Computed values

Compound	Space group	System	Theory	Remark	Result	lab value
Hg2PbS3TeZn	Pmm2	-	DFT (PBEsol)	-	volume per atom 28 Å³ per atom	-
AgRhTi	C2/c	-	DFT (PBEsol)	-	formation energy -0.3 eV atom⁻¹	-
Mo3Ni2	C2/m	on the lattice of Fe3Ni2	r2SCAN meta-GGA	-	lowest Γ-point phonon frequency excluding acoustic modes (imaginary reported as negative) 133.3 1/cm	-
glaserite-type K3LuO8V2	-	-	DFT (PBEsol)	-	lowest Γ-point phonon frequency excluding acoustic modes (imaginary reported as negative) 24.25 1/cm	-
GaIn3N7Sc3	R3m	-	DFT-LDA	-	calculated direct gap Eg,dir 0.801 eV	-
cubic antiperovskite OPbSr3	-	-	SevenNet-l3i5 (machine-learned potential)	-	volume per atom 28 Å³ per atom	volume 27.32 Å³/atom (diffraction)
Pd2Ta	I4/mmm	-	PET-OMAD-S (machine-learned potential)	-	lowest Γ-point phonon frequency excluding acoustic modes (imaginary reported as negative) 127.0 1/cm	-
BaLa2HfO6	R3	-	r2SCAN meta-GGA	-	volume per atom 17 Å³ per atom	-
Ge5SSeTe3	Cm	+1% biaxial strain in the (001) plane	HSE06 hybrid DFT	-	volume per atom 26 Å³ per atom	-
AsGaIn2Sb2	P-4m2	-	HISS	-	calculated direct gap Eg,dir 0.600 eV; harmonic mean of the directional hole effective masses 0.091 mₑ	-
Zn5InGe	P4/mmm	-	r2SCAN meta-GGA	-	ρ_calc 6.954 g cm⁻³; mean distance to the closest neighbouring atom 2.691 angstrom; lattice constant a 4.070 angstrom; c-axis lattice parameter 7.414 angstrom; mean first-shell distance at the Zn site 2.907 angstrom	-
Ag4Sn	C2/m	-	PET-MAD-S 1.6 (machine-learned potential)	doubtful	volume per atom 19 Å³ per atom	-
NbW2Mo	F-43m	-	PET-OMAD-S (machine-learned potential)	-	bulk modulus B0 251 GPa	-
AlNiP	I4/mmm	-	DFT (PBEsol)	-	bulk modulus B0 136 GPa	-
In4P3Sb	Amm2	+1.5% biaxial strain in the (100) plane	PET-MAD-S 1.6 (machine-learned potential)	-	strain energy Es 4.165 meV per atom; ⟨σ∥⟩ (tension positive) 1.576 GPa	-
NbCuCo4	F-43m	-	HSE06 hybrid DFT	-	magnetization M 1.0 μ_B/atom	-